Calculated properties

Crystal; Space group; System; Method; Remark; Result; measured
Cd2PbZnO4; Amm2, No. 38; under 6 GPa pressure; PBE+D3(BJ); -; volume 13.3 Å³/atom; -
ordered Zr0.25Ti0.75Si; Cc, No. 9; +0.75% isotropic strain within the (001) plane; DFT-PBE; -; volume 15.9 Å³/atom; -
ordered RbCl0.6Br0.4; Immm, No. 71; -0.5% isotropic strain within the (001) plane; MACE-MPA-0 (machine-learned potential); -; "energy relative to the unstrained cell 0.134 meV/atom; mean in-plane stress, positive in tension -0.111 GPa"; -
ordered In0.5Al0.5P; R3m, No. 160; uniaxial strain ε = +2.4% along [11-20]; HSE03; -; calculated band gap 1.60 eV; In0.5Al0.5P (alloy, F-43m): smallest direct gap = 2.61 eV (film, 6e+17 carriers per cm³, p-type cladding layer in laser structure, photoreflectance)
Cd2Mn2SeTe3; Cm, No. 8; +1.5% isotropic strain within the (001) plane; DFT-PBEsol; -; "largest spin moment on one atom 4.167 μB; energy relative to the unstrained cell 1.915 meV/atom; mean in-plane stress, positive in tension 0.707 GPa"; -
InTe3; R3m, No. 160; -; DFT-PBEsol; -; "lattice constant a 4.115 Å; lattice constant c 24.00 Å; density 7.042 g/cm³; mean distance to the nearest neighbour 3.034 Å"; -
Ca5Si3; I4/mcm, No. 140; at the lattice parameters of La5Si3; DFT-r2SCAN; -; density of states within about 0.4 eV of the Fermi level 0.332 states/eV per atom; -
Mg3CdCo2Te6; Pm, No. 6; -; DFT-PBE; -; "density of states within about 0.4 eV of the Fermi level 0.450 states/eV per atom; spin polarisation near the Fermi level -41.07 %; largest spin moment on one atom 2.125 μB"; -
Mn2Ir3Cu3; P-4m2; at 15 GPa; DFT-PBE; -; net moment 0.77 μB/atom; -
GaAl3P2Sb2; P-4m2, No. 115; +2% isotropic strain within the (001) plane; r2SCAN+D3(BJ); -; mean electron mass 0.32 m_e; -
AgAl4; P-6m2, No. 187; +2% isotropic strain within the (11-20) plane; DFT-PBE; -; density of states within about 0.2 eV of the Fermi level 0.362 states/eV per atom; -
CdMn2O3; C2/m, No. 12; FM; DFT-PBEsol; -; "lattice constant a 16.56 Å; lattice constant b 3.170 Å; lattice constant c 5.574 Å; density 6.489 g/cm³; mean distance to the nearest neighbour 2.202 Å; β of the conventional cell 109.0 °"; -
Ag6CTe; P-6m2; -; PBE+rVV10L; doubtful: it includes the strain energy of another functional's geometry; energy of formation 0.69 eV/atom; -
ScTaO4; Cmmm; -; DFT-PBEsol; doubtful; mean electron mass 0.86 m_e; -
FePtAuNi; Pmmm, No. 47; under 8 GPa pressure; DFT-PBE; -; "longest distance from Ni to its first shell of neighbours 2.736 Å; change in volume -3.858 %"; -
BaCu2S2; I4/mmm, No. 139; uniaxially strained by +2% along [100], zero transverse strain; DFT-PBEsol; -; "energy relative to the unstrained cell 3.074 meV/atom; uniaxial stress, positive in tension 2.809 GPa"; -
sinoite (disilicon dinitride oxide); -; uniaxially strained by +1% along [001], zero transverse strain; DFT-PBE; -; calculated band gap 4.83 eV; -
ordered InSe0.75S0.25; P3m1, No. 156; -; PBE+D3(BJ); -; bulk modulus 29 GPa; -
Ga2AlSb3; I-4m2, No. 119; -; MACE-MPA-0 (machine-learned potential); -; volume 29.8 Å³/atom; -
Tm2Ni2Sn; P4/mbm, No. 127; -; DFT-PBE; -; energy of formation -0.62 eV/atom; -
ReO3-type tungsten(VI) oxide; -; -1% isotropic strain within the (110) plane; PET-OMAD-S (machine-learned potential); -; lowest optical phonon at the zone centre (negative if imaginary) -200.1 cm⁻¹; -
fluorite-type cobalt disilicide; -; uniaxial strain ε = -1% along [111]; PET-MAD-S 1.6 (machine-learned potential); -; "energy relative to the unstrained cell 0.928 meV/atom; uniaxial stress, positive in tension -2.322 GPa"; -
niobium pentachloride; I4/m, No. 87; -; DFT-r2SCAN; doubtful: it includes the strain energy of another functional's geometry; energy of formation -1.41 eV/atom; NbCl5 (C2/m): formation enthalpy = -797.1 kJ/mol (298 K)
NiCu2Al; Cmmm, No. 65; -1.5% isotropic strain within the (010) plane; rev-vdW-DF2; -; "density of states within about 0.2 eV of the Fermi level 0.497 states/eV per atom; mean Fermi velocity 4.856 10⁵ m/s"; -
Ca6P3Br2Cl; P31m, No. 157; -; vdW-DF2; -; volume 31.2 Å³/atom; -
TaNb4CN4; Amm2; +0.75% shear strain between [010] and [100]; PET-OMAD-S (machine-learned potential); -; "energy relative to the unstrained cell 0.336 meV/atom; shear stress 1.291 GPa"; -
BaSn3O4; -; atomically thin sheet; r2SCAN+D3(BJ); doubtful; electron affinity 3.49 eV; -
GaBP2; P-4m2, No. 115; at the lattice parameters of InBP2; PET-OMat-S (machine-learned potential); -; lowest optical phonon at the zone centre (negative if imaginary) 177.9 cm⁻¹; -
Cs2LiVO4; Cmc2_1, No. 36; -; DFT-PBEsol; -; volume 18.5 Å³/atom; volume = 19.02 Å³/atom (diffraction)
BiPb2TaO6; C2/m, No. 12; -; PET-OMat-S (machine-learned potential); -; "shear modulus (Hill average) 39.24 GPa; Young's modulus (Hill average) 106.0 GPa; Poisson's ratio (Hill average) 0.350; longitudinal speed of sound in a polycrystal 4.190 km/s; transverse speed of sound in a polycrystal 2.013 km/s; elastic Debye temperature 270.6 K"; -
GaSc2N3; P3m1, No. 156; -; DFT-PBEsol; without LO-TO splitting; top optical phonon 668 cm-1; -
ordered Hf0.25Zr0.75Se2; P-4m2, No. 115; -; MACE-MPA-0 (machine-learned potential); -; volume 24.3 Å³/atom; -